DFT results

Compound  Symmetry  Case  measured  Method  Result
Al1 Ga1 K2 Sn4  Cc, #9  temperature: 600, bands: hse06, carriers: holes, doping: 19  -  strained cells' stresses (r2SCAN)  longitudinal modulus, as AMSET was given it 78 GPa
C1 In2 Nb2 S2  R-3m, #166  -  -  vdW-DF3-opt2  density 6.17 g/cm³; energy above competing phases 11 meV/atom; states at Fermi level 0.34 per eV per atom
Ga2 La1 O6 Y1  Pmc2_1, #26  -  -  MPB, on r2SCAN with the gap of HSE06  shortest wavelength at which a waveguide's dispersion is anomalous 531 nm
orthorhombic vanadium pentoxide  Pmmn, #59  -  smallest direct gap = 2.3 eV (powder, diffuse reflectance)  HSE06 hybrid DFT  calculated least direct gap 3.62 eV